First-principles data

At the HSE06 level, rhombohedral GdCuO2 (space group #166) (remark: without scattering by spins) shows a κ_ph(300 K) along a from HSE06 Boltzmann transport calculations of 19.87 W/m·K, a BTE-calculated LTC along the b axis at 300 K using HSE06 of 19.87 W/m·K, a lattice thermal conductivity along the c axis at 300 K (BTE, HSE06) of 28.12 W/m·K, a directionally averaged lattice thermal conductivity κ_L of the isotopically pure crystal at 300 K from the HSE06 phonon BTE of 23.03 W/m·K and a lattice thermal conductivity along the most conductive direction at 300 K from the Boltzmann transport equation with HSE06 of 28.12 W/m·K.

According to HSE06, sigma-nickel pyrophosphate (remark: without scattering by spins) has a κ_ph(300 K) along a from HSE06 Boltzmann transport calculations of 2.87 W/m·K, a BTE-calculated LTC along the b axis at 300 K using HSE06 of 2.60 W/m·K, a lattice thermal conductivity along the c axis at 300 K (BTE, HSE06) of 2.38 W/m·K, a directionally averaged lattice thermal conductivity κ_L of the isotopically pure crystal at 300 K from the HSE06 phonon BTE of 2.65 W/m·K and a lattice thermal conductivity along the most conductive direction at 300 K from the Boltzmann transport equation with HSE06 of 3.03 W/m·K.

According to HSE06, orthorhombic magnesium niobate (space group #60) has a κ_ph(300 K) along a from HSE06 Boltzmann transport calculations of 4.72 W/m·K, a BTE-calculated LTC along the b axis at 300 K using HSE06 of 4.56 W/m·K, a lattice thermal conductivity along the c axis at 300 K (BTE, HSE06) of 7.68 W/m·K, a phonon MFP at 50% of cumulative κ_L at 300 K from the HSE06 Boltzmann transport equation of 31.4 nm, a directionally averaged lattice thermal conductivity κ_L of the isotopically pure crystal at 300 K from the HSE06 phonon BTE of 5.69 W/m·K and a proportion of heat-carrying phonon scattering due to 4-phonon interactions at 300 K (Peierls-Boltzmann equation, HSE06 hybrid functional) of 3.5 %.

At the HSE06 level, rhombohedral CoSn(BO3)2 (space group #148) (remark: without scattering by spins) shows a κ_ph(300 K) along a from HSE06 Boltzmann transport calculations of 14.79 W/m·K, a BTE-calculated LTC along the b axis at 300 K using HSE06 of 14.79 W/m·K, a lattice thermal conductivity along the c axis at 300 K (BTE, HSE06) of 10.84 W/m·K, a directionally averaged lattice thermal conductivity κ_L of the isotopically pure crystal at 300 K from the HSE06 phonon BTE of 13.89 W/m·K and a lattice thermal conductivity along the most conductive direction at 300 K from the Boltzmann transport equation with HSE06 of 14.79 W/m·K.

At the HSE06 level, rhombohedral MgNi4O8 (space group #166) (remark: without scattering by spins) shows a κ_ph(300 K) along a from HSE06 Boltzmann transport calculations of 41.88 W/m·K, a BTE-calculated LTC along the b axis at 300 K using HSE06 of 41.88 W/m·K, a lattice thermal conductivity along the c axis at 300 K (BTE, HSE06) of 8.44 W/m·K, a directionally averaged lattice thermal conductivity κ_L of the isotopically pure crystal at 300 K from the HSE06 phonon BTE of 31.86 W/m·K and a maximum directional lattice thermal conductivity κ_lat at T = 300 K with the HSE06 hybrid functional of 41.88 W/m·K.

According to HSE06, monoclinic Li3CrV2O6 (space group #12) (remark: without scattering by spins) has a κ_ph(300 K) along a from HSE06 Boltzmann transport calculations of 7.92 W/m·K, a BTE-calculated LTC along the b axis at 300 K using HSE06 of 13.42 W/m·K, a lattice thermal conductivity along the c axis at 300 K (BTE, HSE06) of 6.63 W/m·K, a directionally averaged lattice thermal conductivity κ_L of the isotopically pure crystal at 300 K from the HSE06 phonon BTE of 9.82 W/m·K and a lattice thermal conductivity along the most conductive direction at 300 K from the Boltzmann transport equation with HSE06 of 13.42 W/m·K.

Measurements on Si3N4 (P63/m) find a thermal conductivity of 69 W/(m K) (in the basal plane, 300 K) and a thermal conductivity of 180 W/(m K) (along c, 300 K). According to HSE06, β-silicon nitride has a κ_ph(300 K) along a from HSE06 Boltzmann transport calculations of 137.90 W/m·K, a BTE-calculated LTC along the b axis at 300 K using HSE06 of 137.90 W/m·K, a lattice thermal conductivity along the c axis at 300 K (BTE, HSE06) of 325.12 W/m·K, a phonon MFP at 50% of cumulative κ_L at 300 K from the HSE06 Boltzmann transport equation of 240.2 nm, a directionally averaged lattice thermal conductivity κ_L of the isotopically pure crystal at 300 K from the HSE06 phonon BTE of 210.89 W/m·K and a proportion of heat-carrying phonon scattering due to 4-phonon interactions at 300 K (Peierls-Boltzmann equation, HSE06 hybrid functional) of 1.9 %.

In the lab, Mg2SiO4 (forsterite, Pnma) shows a thermal conductivity of 3.3 W/(m K) (ceramic). At the HSE06 level, trigonal magnesium orthosilicate (space group #164) shows a κ_ph(300 K) along a from HSE06 Boltzmann transport calculations of 5.09 W/m·K, a BTE-calculated LTC along the b axis at 300 K using HSE06 of 5.09 W/m·K, a lattice thermal conductivity along the c axis at 300 K (BTE, HSE06) of 12.83 W/m·K, a phonon MFP at 50% of cumulative κ_L at 300 K from the HSE06 Boltzmann transport equation of 15.3 nm, a directionally averaged lattice thermal conductivity κ_L of the isotopically pure crystal at 300 K from the HSE06 phonon BTE of 7.83 W/m·K and a proportion of heat-carrying phonon scattering due to 4-phonon interactions at 300 K (Peierls-Boltzmann equation, HSE06 hybrid functional) of 7.6 %.

According to HSE06, monoclinic Y2MoO6 has a κ_ph(300 K) along a from HSE06 Boltzmann transport calculations of 2.56 W/m·K, a BTE-calculated LTC along the b axis at 300 K using HSE06 of 2.34 W/m·K, a lattice thermal conductivity along the c axis at 300 K (BTE, HSE06) of 3.11 W/m·K, a phonon MFP at 50% of cumulative κ_L at 300 K from the HSE06 Boltzmann transport equation of 16.3 nm, a directionally averaged lattice thermal conductivity κ_L of the isotopically pure crystal at 300 K from the HSE06 phonon BTE of 2.71 W/m·K and a proportion of heat-carrying phonon scattering due to 4-phonon interactions at 300 K (Peierls-Boltzmann equation, HSE06 hybrid functional) of 5.9 %.

According to HSE06, dolomite-type SrSn(BO3)2 has a κ_ph(300 K) along a from HSE06 Boltzmann transport calculations of 8.95 W/m·K, a BTE-calculated LTC along the b axis at 300 K using HSE06 of 8.95 W/m·K, a lattice thermal conductivity along the c axis at 300 K (BTE, HSE06) of 5.39 W/m·K, a phonon MFP at 50% of cumulative κ_L at 300 K from the HSE06 Boltzmann transport equation of 43.0 nm, a directionally averaged lattice thermal conductivity κ_L of the isotopically pure crystal at 300 K from the HSE06 phonon BTE of 7.86 W/m·K and a proportion of heat-carrying phonon scattering due to 4-phonon interactions at 300 K (Peierls-Boltzmann equation, HSE06 hybrid functional) of 6.5 %.

According to HSE06, tetragonal OsAl3 (space group #136) has a κ_ph(300 K) along a from HSE06 Boltzmann transport calculations of 12.26 W/m·K, a BTE-calculated LTC along the b axis at 300 K using HSE06 of 12.26 W/m·K, a lattice thermal conductivity along the c axis at 300 K (BTE, HSE06) of 9.35 W/m·K, a phonon MFP at 50% of cumulative κ_L at 300 K from the HSE06 Boltzmann transport equation of 88.9 nm, a directionally averaged lattice thermal conductivity κ_L of the isotopically pure crystal at 300 K from the HSE06 phonon BTE of 11.36 W/m·K and a proportion of heat-carrying phonon scattering due to 4-phonon interactions at 300 K (Peierls-Boltzmann equation, HSE06 hybrid functional) of 3.2 %.

According to HSE06, tetragonal CuGa2AsTe2 (space group #119) has a κ_ph(300 K) along a from HSE06 Boltzmann transport calculations of 13.84 W/m·K, a BTE-calculated LTC along the b axis at 300 K using HSE06 of 13.84 W/m·K, a lattice thermal conductivity along the c axis at 300 K (BTE, HSE06) of 7.62 W/m·K, a phonon MFP at 50% of cumulative κ_L at 300 K from the HSE06 Boltzmann transport equation of 107.8 nm, a directionally averaged lattice thermal conductivity κ_L of the isotopically pure crystal at 300 K from the HSE06 phonon BTE of 12.09 W/m·K and a proportion of heat-carrying phonon scattering due to 4-phonon interactions at 300 K (Peierls-Boltzmann equation, HSE06 hybrid functional) of 14.3 %.

According to HSE06, ilmenite zinc metastannate has a κ_ph(300 K) along a from HSE06 Boltzmann transport calculations of 7.25 W/m·K, a BTE-calculated LTC along the b axis at 300 K using HSE06 of 7.25 W/m·K, a lattice thermal conductivity along the c axis at 300 K (BTE, HSE06) of 5.05 W/m·K, a phonon MFP at 50% of cumulative κ_L at 300 K from the HSE06 Boltzmann transport equation of 38.3 nm, a directionally averaged lattice thermal conductivity κ_L of the isotopically pure crystal at 300 K from the HSE06 phonon BTE of 6.59 W/m·K and a Γ_4ph/Γ_total of heat-carrying phonons (HSE06, 300 K) of 12.7 %.

At the HSE06 level, cubic Cd6PtO8 (space group #225) shows a κ_ph(300 K) along a from HSE06 Boltzmann transport calculations of 4.70 W/m·K, a BTE-calculated LTC along the b axis at 300 K using HSE06 of 4.70 W/m·K, a lattice thermal conductivity along the c axis at 300 K (BTE, HSE06) of 4.70 W/m·K, a phonon MFP at 50% of cumulative κ_L at 300 K from the HSE06 Boltzmann transport equation of 50.2 nm, a directionally averaged lattice thermal conductivity κ_L of the isotopically pure crystal at 300 K from the HSE06 phonon BTE of 4.73 W/m·K and a proportion of heat-carrying phonon scattering due to 4-phonon interactions at 300 K (Peierls-Boltzmann equation, HSE06 hybrid functional) of 9.8 %.

At the HSE06 level, rhombohedral Ca4ZrO6 (space group #167) shows a κ_ph(300 K) along a from HSE06 Boltzmann transport calculations of 1.56 W/m·K, a BTE-calculated LTC along the b axis at 300 K using HSE06 of 1.56 W/m·K, a lattice thermal conductivity along the c axis at 300 K (BTE, HSE06) of 2.94 W/m·K, a phonon MFP at 50% of cumulative κ_L at 300 K from the HSE06 Boltzmann transport equation of 3.1 nm, a directionally averaged lattice thermal conductivity κ_L of the isotopically pure crystal at 300 K from the HSE06 phonon BTE of 2.02 W/m·K and a proportion of heat-carrying phonon scattering due to 4-phonon interactions at 300 K (Peierls-Boltzmann equation, HSE06 hybrid functional) of 16.7 %.

At the HSE06 level, Al2SiTe (space group I-42d) shows a κ_ph(300 K) along a from HSE06 Boltzmann transport calculations of 16.40 W/m·K, a BTE-calculated LTC along the b axis at 300 K using HSE06 of 16.40 W/m·K, a lattice thermal conductivity along the c axis at 300 K (BTE, HSE06) of 14.99 W/m·K, a phonon MFP at 50% of cumulative κ_L at 300 K from the HSE06 Boltzmann transport equation of 191.5 nm, a directionally averaged lattice thermal conductivity κ_L of the isotopically pure crystal at 300 K from the HSE06 phonon BTE of 16.72 W/m·K and a proportion of heat-carrying phonon scattering due to 4-phonon interactions at 300 K (Peierls-Boltzmann equation, HSE06 hybrid functional) of 8.1 %.